compound; space group; system; method; remark; result; observed
Cd5Zn2Se7; R3m; -; AM05; -; reciprocal of the direction-averaged inverse hole effective mass 0.216 m_e; -
C18H4I4N4S4; P-1; at 2 GPa; DFT (LDA); -; theoretical direct gap Eg,dir 1.299 eV; -
RbGaHf2O6; P4/mmm; +1.5% biaxial strain in the (110) plane; DFT-PBEsol; doubtful: two programs disagree under PBEsol; E(ε) − E(0) 6.205 meV per atom; -
Cd2Al; Immm, no. 71; -; SCAN; -; electronic DOS in a window of about ±0.4 eV centered on the Fermi energy 0.339 states/eV per atom; -
Lu2ScAlO6; C2/m, no. 12; -; r2SCAN+D3(BJ)-ATM; -; theoretical band gap Eg 4.54 eV; -
monoclinic manganese metagermanate; -; spins alternating (001) planes; DFT-HSE06; -; "theoretical direct gap Eg,dir 2.759 eV; maximum local spin moment 4.591 μB"; MnGeO3 (C2/c): ordered moment = 4.29 μB (for Mn, 4 K, neutron powder diffraction)
nitrogen; P21, no. 4; -; rev-vdW-DF2; -; volume 20.6 A^3/atom; -
NiCo4Pd; P3m1, no. 156; -; DFT-PBEsol; doubtful; "spin-orbit-induced magnetic anisotropy energy (positive for an easy axis) 0.061 meV per atom; MAE density (easy axis if positive) 0.869 MJ/m³"; -